{"compound": "Ni2SiO4", "space_group": "Fd-3m", "method": "HSE06", "computed maximum bandgap in the neighbourhood of the Fermi energy [eV]": 4.654, "computed energy separation between the highest filled and lowest empty states [eV]": 4.654, "largest local magnetic moment (spin contribution) [μB]": 1.742, "lab value": "Ni2SiO4 (Pnma): ordered moment 2.03 μB (for Ni, 2 K, neutron powder diffraction)"}